First-principles data

## silver copper nickel oxide (AgCuNi₂O₄) (P6̄m2)
HSE06 results
formation energy: -0.76 eV atom⁻¹

## indium aluminum antimonide (InAl₄Sb₅) (I4̄m2), ε_biax = -1.6% in the (001) plane
PBEsol results
remark: doubtful
low-frequency dielectric constant: 14.1

## MoAl (P63/mmc)
MS2 results
average volume per atom: 15.4 Å³/atom

## intermetallic MnCo₂Sn₃ (Cmmm), ε_biax = +2% in the (100) plane
HSE06 results
remark: doubtful: it relaxed to a cell whose proportions differ from the given one's by over 8%
theoretical E_gap: 0.00 eV

## mercury(II) telluride (HgTe) (F4̄3m), ε_biax = -1.2% in the (001) plane
r2SCAN results
average volume per atom: 35.3 Å³/atom
experiment: unstrained HgTe (F-43m): volume = 33.85 Å³/atom (diffraction)

## PtRh3 (Cmmm)
PBEsol results
remark: without LO-TO splitting
highest Γ-point phonon frequency: 243 cm-1

## gadolinium nickel arsenide (GdNiAs) (P6₃/mmc)
SevenNet-0 (machine-learned potential) results
lowest Γ-point phonon frequency excluding acoustic modes (imaginary reported as negative): 39.42 cm-1

## Ca₂CN₂I₂ (C2/m)
PBEsol results
remark: doubtful
orientationally averaged effective hole mass (harmonic average): 0.793 m_e